Crystal, Space group, Case, Method, Remark, Result, expt.
WC-type molybdenum phosphide, -, "uniaxially strained by +1.6% along [0001], zero transverse strain", PBEsol, -, calculated band gap E_g 0.0 eV, "unstrained MoP (P-6m2): band gap 0 eV (a metal, no gap)"
TiSO5, "Pnma, orthorhombic", "under biaxial strain of +1.6% in the (001) plane, other dimensions fixed", r2SCAN, doubtful, electron effective mass 1.17 m_0, -
WC, F-43m, -, PBEsol, -, average volume per atom 13 Å³ per atom, WC (P-6m2): volume 10.32 Å³/atom (diffraction)
Ti2WMoSi4, Pm, -, PBE, -, calculated band gap E_g 0.0 eV, -